Sc3TlO (Pm-3m) by MS1 → calculated bandgap energy 0.0 eV
LaB₄C₄ (P6̄m2), +2.4% biaxial strain in the (0001) plane, other dimensions held by HSE06 → calculated bandgap energy 0.0 eV
Bi2TaNbO8 (P2/c) by HSE06 → calculated bandgap energy 4.0 eV
C₄H₁₀N₂O₂ (Pnma), +1.6% biaxial strain in the (100) plane by HSE06+D3 → calculated bandgap energy 6.1 eV
InNi₈CuSn₂ (P3m1), on the lattice of PdNi8CuSn2 by PBEsol → calculated bandgap energy 0.0 eV
PbSrAsBr (R3m), on the lattice of PbSrPBr by HSE06 → calculated bandgap energy 1.9 eV
Nb₃Mo₂Cu₂ (R3m) by AM05 → calculated bandgap energy 0.0 eV
Au2GeS3 (Imm2) by HSE06 → calculated bandgap energy 0.0 eV
BaIn₂O₄ (R3̄m), +1.8% shear strain between [1-100] and [11-20] by HSE06+D3 → calculated bandgap energy 2.4 eV; vs lab value: unstrained BaIn2O4 (monoclinic, P21/c): band gap = 2.8 eV (powder, diffuse reflectance)
Cd₄BeS₅ (R3m) by GW (G0W0@r²SCAN) → calculated bandgap energy 2.4 eV
ScPd₂Ga₄ (R3̄m) by HSE06 → calculated bandgap energy 0.0 eV
rock-salt HfC (Fm-3m) by optB88-vdW → calculated bandgap energy 0.0 eV